Crystal	Space group	System	Theory	Remark	Calculated Eg^dir [eV]	expt.
trigonal rubidium hexafluorozirconate	P-3m1	-	HSE06@PBE	-	9.460	-
tetragonal KH2N	I-4	-	GGA-PBEsol	-	1.860	-
rhombohedral HfSiC2	R3m	(0001) in-plane biaxial strain of +2.25%, no out-of-plane cell relaxation	mBJ	-	2.058	-
sulvanite-type copper tantalum selenide	-	-	LDA+U	-	2.277	-
monoclinic ruthenium tetroxide	C2/c	under 2 GPa	HSE06@PBE	-	3.661	-
trigonal AlGa5N6	P31m	biaxial ε∥ = +0.75%, (0001) plane	HSE06@PBE	-	3.243	-
orthorhombic Zr2PbMgS6	Pmm2	-	HSE06@PBE	-	2.853	-
γ-Ge3N4	Fd-3m	+1% biaxial strain in the (111) plane	HSE06@PBE	-	3.294	-
tetragonal LiKTe	P4/nmm	biaxial ε∥ = +2%, (001) plane	GGA-PBE	-	2.413	-
monoclinic InCu2LaO4	C2/m	-	GGA-PBEsol	-	1.132	-
tetragonal CdSnO2	P4mm	-	PBE+D3(BJ)	-	1.120	-
triclinic Hf4La2LiNaO12	P1	-	HSE	-	5.543	-
monoclinic GaAl2In2As5	C2	-	LDA	-	0.553	-
Ba2SrTi3O9	P3m1	-	RPBE	-	2.793	-
rhombohedral In5B2N7	R3m	-	GGA-PBEsol	doubtful: the gap is so narrow that the bands may be crossed or inverted	0.125	-
lead(II) oxide	-	freestanding sheet, +2.4% in-plane uniaxial strain perpendicular to the shortest lattice vector, other dimensions fixed	GGA-PBE	-	2.842	-
orthorhombic Ge2SbS2I3	Cmcm	under 0.5 GPa	HSE06@PBE	-	1.369	-
cubic perovskite lead hafnate	-	under 5 GPa	rVV10	-	2.391	PbHfO3 (perovskite, Pbam) at ambient pressure: band gap 3.4 eV (optical measurement)
wurtzite CdTe	P63mc	-	HSE06@PBE	-	1.485	CdTe (P63mc): band gap 1.47 eV (film, UV-Vis absorption)
NaCl-type cesium bromide	-	-	GW (G0W0@PBE)	-	6.661	CsBr (Pm-3m): band gap 7.3 eV
LaY5O9	Cm	+0.8% biaxial strain in the (001) plane	r²SCAN	-	4.479	-
CsBiF4	R-3m	+1.5% shear strain between [0001] and [1-100]	HSE06@PBE	-	6.071	-
trigonal ordered AlP0.5As0.5	P3m1	under 0.5 GPa	GGA-PBE	-	1.784	-
orthorhombic ordered Sn0.5Ge0.5O2	Cmmm	biaxial ε∥ = -1%, (001) plane	WC	-	1.024	-